Calculated properties

Task: estimate the PBE+D3 result for aluminum [#225].
Answer: average volume per atom 16 Å3/atom
Experimentally, it has a volume of 16.41 Å³/atom (diffraction).

Task: estimate the PBE+D3 result for In3AlPAs3 [P3m1].
Answer: average volume per atom 27 Å3/atom